Simulation summary

Compound; Space group; System; Theory; Remark; Result; experimental value
monoclinic AgAl2S3I; Cm, no. 8; on the lattice of AgGa2S3I; DFT-PBEsol; without LO-TO splitting; highest-frequency Γ mode without LO–TO splitting 453 1/cm; -
hexagonal TiPdSi; P63mc, no. 186; -; DFT-PBEsol; -; incompressibility 163 GPa; -
scheelite-type lead tungstate; I41/a, no. 88; -; hybrid DFT (HSE06); -; atomic volume 15 Å^3/atom; volume = 15.04 Å³/atom (290 K, diffraction)
rhombohedral Al2S3 (aluminum sulfide); R-3, no. 148; -; r2SCAN-L; -; atomic volume 17 Å^3/atom; -
tetragonal Cs2ZnF5; P4/mmm, no. 123; -2% biaxial strain in the (001) plane; DFT (LDA); -; minimum optical phonon frequency ω_min at the Γ point (imaginary modes negative) 64.93 1/cm; -
CaAgRhH6; F-43m; -; LMBJ; -; computed lowest direct band-gap energy E_dir 3.761 eV; -
tetragonal MgYScNi2; I-4m2, no. 119; on the lattice of MgYScPt2; DFT (r2SCAN); -; "average distance from each atom to its closest neighbor 2.696 angstrom; mean distance between the nickel site and the 5 closest atoms 2.696 angstrom"; -
GeSiC; P3m1; at 12 GPa; GFN1-xTB (tight binding); -; minimum optical phonon frequency ω_min at the Γ point (imaginary modes negative) -52.69 1/cm; -